First-principles data

* Cu3Au-type PdCu3: LAK cell volume per atom 13.3 Å³ per atom [lab value: volume 12.56 Å³/atom (diffraction)]
* GeBiSbS4 in I-4m2: GGA-PBE cell volume per atom 24.2 Å³ per atom